Computed values

Task: estimate the DFT-HSE06 result for LiTaTeO6 (space group R3).
Answer: computed smallest valence-to-conduction band separation at the same k-point 4.68 eV

Q: What does DFT-HSE06 give for CaPtO3 (space group Cmcm)?
A: The computed smallest valence-to-conduction band separation at the same k-point is 3.22 eV and the computed fundamental gap including spin–orbit effects is 3.15 eV.

Q: What does r2SCANh give for Sr7CaCu16Si8Se32 (space group P1)?
A: The computed smallest valence-to-conduction band separation at the same k-point is 1.91 eV, the crystal density is 4.89 g/cm³ and the E_compound − E_competing phases is 35 meV per atom.

Q: What does DFT-HSE06 give for MnV2O5 (space group Cmcm)?
A: The computed smallest valence-to-conduction band separation at the same k-point is 3.52 eV.

Task: estimate the DFT-HSE06 result for chalcopyrite CdSiAs2 (space group I-42d).
Answer: computed smallest valence-to-conduction band separation at the same k-point 1.52 eV
Experimentally, it has a band gap of 1.55 eV.

Task: estimate the r2SCAN+U result for BaSr4O5 (space group R-3m).
Answer: computed smallest valence-to-conduction band separation at the same k-point 3.27 eV

Task: estimate the DFT-HSE06 result for BiSc3S6 (space group P2_1/m).
Answer: computed smallest valence-to-conduction band separation at the same k-point 2.45 eV

Task: estimate the DFT-HSE06 result for Ba4Pt3O9 (space group P1).
Answer: computed smallest valence-to-conduction band separation at the same k-point 3.51 eV

Q: What does DFT-HSE06 give for Ca2SnO4 (space group Pbca)?
A: The computed smallest valence-to-conduction band separation at the same k-point is 4.81 eV, the crystal density is 4.61 g/cm³ and the E_compound − E_competing phases is 37 meV per atom.
In the lab, Ca2SnO4 (Pbam) shows a band gap of 5.05 eV.

Q: What does DFT-HSE06 give for BiSbTe3 (space group R3m)?
A: The computed smallest valence-to-conduction band separation at the same k-point is 0.64 eV and the computed fundamental gap including spin–orbit effects is 0.06 eV.

Task: estimate the DFT-HSE06 result for Tl2Hg3Te4 (space group C2/c).
Answer: computed smallest valence-to-conduction band separation at the same k-point 1.31 eV
Experimentally, it has an optical gap of 0.9 eV (at an unstated temperature).

Task: estimate the DFT-HSE06 result for Zn5SeS4 (space group I-4).
Answer: computed smallest valence-to-conduction band separation at the same k-point 3.15 eV

Task: estimate the DFT-HSE06 result for Ca5Sb2Te2 (space group C2/m).
Answer: computed smallest valence-to-conduction band separation at the same k-point 1.06 eV and computed fundamental gap including spin–orbit effects 0.97 eV

Q: What does DFT-HSE06 give for Ba3ZrTi2O9 (space group P-3m1)?
A: The computed smallest valence-to-conduction band separation at the same k-point is 3.77 eV.

Task: estimate the HSE06+D3 result for Sm2O2Te (space group I4/mmm) (remark: 4f levels left out).
Answer: computed smallest valence-to-conduction band separation at the same k-point 3.06 eV and computed fundamental gap including spin–orbit effects 2.06 eV

Task: estimate the DFT-HSE06 result for SnGeSi2 (space group I-42d).
Answer: computed smallest valence-to-conduction band separation at the same k-point 1.20 eV and computed fundamental gap including spin–orbit effects 0.97 eV